{"compound": "PbSe", "space_group": "P63/mmc", "observed": "PbSe (Fm-3m): bulk modulus 54.1 GPa (298 K)", "method": "DFT (r2SCAN)", "K_0 [GPa]": 50}
{"compound": "Mo4AlC2As", "space_group": "P-6m2", "system": "on the lattice of Nb4AlC2As", "method": "DFT-PBEsol", "density of electronic states g(E) within roughly 0.2 eV on either side of the Fermi level [states/eV per atom]": 0.660}
{"compound": "GaAsO₄", "space_group": "C222₁, no. 20", "method": "DFT-PBEsol", "remark": "without LO-TO splitting", "highest-frequency Γ mode without LO–TO splitting [1/cm]": 922}
{"compound": "LiZnPSe₄", "space_group": "I4̄, no. 82", "method": "rSCAN", "formation energy [eV per atom]": -0.61}
{"compound": "MgCuGa", "space_group": "I4mm, no. 107", "method": "DFT (r2SCAN)", "ρλ perpendicular to the c-axis [10⁻¹⁶ Ω m²]": 9.550, "ρλ figure of merit for c-axis transport [10⁻¹⁶ Ω m²]": 9.839}
{"compound": "Al₂SiO₅", "space_group": "Cmcm, no. 63", "observed": "Al2SiO5 (sillimanite, Pnma): refractive index 1.65 (average over directions)", "method": "DFT (r2SCAN)", "wavenumber of the lowest-lying optical phonon at the Brillouin zone centre (negative if imaginary) [1/cm]": 154.0, "orientationally averaged electronic relative permittivity ε_r,∞": 2.947, "directionally averaged long-wavelength refractive index": 1.717}
{"compound": "RbNa₂TeH", "space_group": "P4/mmm, no. 123", "method": "DFT (r2SCAN)", "hole eff. mass (directional harmonic avg.) [m_e]": 0.709}
{"compound": "CsKLi₂Sn₂S₄", "space_group": "Cm, no. 8", "method": "DD-PBE0", "calculated bandgap energy [eV]": 2.44}
{"compound": "AlB2-type YB₂", "method": "SCAN", "formation energy [eV per atom]": -0.62}
{"compound": "CdMgSe2", "space_group": "Pmc21", "method": "DFT (LDA)", "wavenumber of the lowest-lying optical phonon at the Brillouin zone centre (negative if imaginary) [1/cm]": 32.53}
{"compound": "cubic SrCl₂", "system": "-2.4% strain along [110], no Poisson relaxation", "observed": "unstrained SrCl2 (Fm-3m): band gap 7.5 eV (Cl K and L2)", "method": "PBEsol+D3(BJ)", "calculated bandgap energy [eV]": 5.25}
{"compound": "Au₆In", "space_group": "P4/mmm, no. 123", "system": "lattice parameters set to Au₆Ag values", "method": "DFT-PBEsol", "ρ_ph(300 K) in the ab plane [micro-ohm cm]": 10.50, "phonon contribution to the c-axis resistivity at 300 K [micro-ohm cm]": 8.823, "e-ph coupling constant": 0.326, "mean free path of electrons at 300 K [nm]": 14.00}